{"compound": "Si (silicon)", "space_group": "P21/m, no. 11", "system": "(010)-oriented surface, film thickness: 9.6 Å, termination: H", "method": "HSE06", "conduction band minimum below the vacuum level [eV]": 3.0}
{"compound": "RbAg2PS2Se2", "space_group": "C2, no. 5", "system": "substitutional zinc impurity at the silver site, on 1 of 8 sublattice sites", "method": "r2SCAN", "lattice constant a [Å]": 10.73, "length of lattice vector b [Å]": 6.607, "lattice constant c [Å]": 7.470, "mean dopant–neighbour distance over the 5 closest atoms [Å]": 2.562, "change in cell volume per atom [%]": 3.535}
{"compound": "Rh4Co", "space_group": "C2/m", "system": "(001) surface, 11.2 Å film", "method": "PBEsol", "magnetization M [μ_B/atom]": 0.4}
{"compound": "RbGaSbH(11-20)", "space_group": "P3m1, no. 156", "system": "8.7 Å slab", "method": "r2SCAN+D4", "calculated bandgap energy [eV]": 1.7}
{"compound": "MgTe (magnesium telluride)", "space_group": "R-3m, no. 166", "system": "2D sheet, thickness of 3 layers", "method": "HSE06+D3", "avg. NN distance rNN [Å]": 2.777, "thickness d from the bottommost to the topmost atom [Å]": 17.97, "average layer spacing d_avg [Å]": 7.147}
{"compound": "TiTa2Ge2(100)", "space_group": "P4/mbm, no. 127", "system": "6.7 Å slab", "method": "HSEsol", "E_vac − EF [eV]": 4.3}
{"compound": "CdHg3SSe3", "space_group": "Amm2, no. 38", "method": "HSE06", "average volume per atom [Å^3/atom]": 28}
{"compound": "AgGa2AsSeS", "space_group": "C2221, no. 20", "method": "WC", "remark": "doubtful: it includes the strain energy of another functional's geometry", "mixing energy relative to AgGa2AsSe2 and AgGa2AsS2 in the I-4m2 structure [meV/atom]": -1.755}
{"compound": "Ba3Pd3Cu", "system": "thin film exposing the (001) face, slab thickness of about 15 Å, indexed in the ordered cell, Pd atoms nearest the surface replaced with Zn", "method": "r2SCAN", "E_vac − EF [eV]": 2.5}
{"compound": "rhombohedral bismuth", "space_group": "R-3m, no. 166", "method": "OFR2", "remark": "doubtful", "density of states N(E) averaged over approximately EF ± 0.4 eV [states/eV per atom]": 0.168}
{"compound": "AgCu3Al2(11-20)", "space_group": "P3m1, no. 156", "system": "6.9 Å slab", "method": "EAM (force field)", "surface energy γ [J/m2]": 1.4}
{"compound": "CsYLuBr7", "space_group": "Amm2, no. 38", "method": "PBEsol", "G_Hill [GPa]": 14.39, "E_VRH [GPa]": 37.14, "highest phonon frequency at q = 0 for the cell used in the calculation [cm⁻¹]": 192.6, "mixing energy relative to CsY2Br7 and CsLu2Br7 in the Cmmm structure [meV/atom]": 0.873, "Poisson's ratio from the Hill-averaged bulk and shear moduli": 0.290, "longitudinal acoustic velocity (polycrystalline average) [km s⁻¹]": 3.248}
{"compound": "LaPd2Ga", "space_group": "R-3m", "system": "(11-20) surface, 4.4 Å film", "method": "r2SCAN", "surface energy γ [J/m2]": 1.1}
{"compound": "AlSiP3(001)", "space_group": "Pnma, no. 62", "system": "6.1 Å slab", "method": "r2SCAN", "avg. NN distance rNN [Å]": 2.263, "slab thickness d between the centres of the outermost atoms [Å]": 4.837, "shortest interatomic contact [Å]": 2.182}
{"compound": "ScTiNi", "space_group": "P-62m, no. 189", "method": "BEEF-vdW", "density of states N(E) averaged over approximately EF ± 0.4 eV [states/eV per atom]": 0.981}
{"compound": "Pt2CuZn", "space_group": "P4/mmm, no. 123", "method": "HSE06", "remark": "doubtful: the average over energy may be far from the value at the Fermi level itself, and can even change the other way", "density of states N(E) averaged over approximately EF ± 0.4 eV [states/eV per atom]": 0.294}
{"compound": "Na3TeH", "space_group": "P63/mmc", "system": "P substituting for Te, 1 in 6", "method": "PBEsol", "substitutional energy [eV]": 2.9}
{"compound": "ordered Ga0.8Al0.2As", "space_group": "Cm, no. 8", "system": "neutral arsenic-on-gallium antisite defect (site 4 of 4), 30-atom host supercell, chemical potentials taken from the elemental phases", "method": "PET-MAD-S 1.6 (machine-learned potential)", "ΔEf [eV]": 2.2}
{"compound": "BaZn2Al", "space_group": "R-3m", "system": "(11-20) surface, 6.6 Å film", "method": "PBEsol", "E_vac − EF [eV]": 3.4}
{"compound": "Ca2LaNi(110)", "space_group": "P4mm, no. 99", "system": "5.0 Å slab", "method": "PBEsol", "density of states N(E) averaged over approximately EF ± 0.2 eV [states/eV per atom]": 1.011}
{"compound": "rutile ruthenium(IV) oxide", "method": "PBEsol", "average volume per atom [Å^3/atom]": 10, "experiment": "volume = 10.46 Å³/atom (diffraction)"}
{"compound": "Ir2CuZn5", "space_group": "I4/mmm, no. 139", "system": "substitutional ruthenium impurity at the iridium site, on 1 of 8 sublattice sites", "method": "PET-OMat-S (machine-learned potential)", "substitutional energy [eV]": 0.3}
{"compound": "VIr3", "space_group": "Pm-3m", "system": "Pt substituting for Ir, 1 in 24", "method": "r2SCAN", "substitutional energy [eV]": 0.1}
{"compound": "Y3ScO6", "space_group": "R-3, no. 148", "system": "substitutional phosphorus impurity at the oxygen site (site 2 of 2), on 1 of 24 sublattice sites", "method": "CAM-B3LYP", "calculated energy separation between the highest filled and lowest empty states [eV]": 4.565, "net μ_spin per cell [μB]": 1, "highest spin moment of any atom [μB]": 0.534}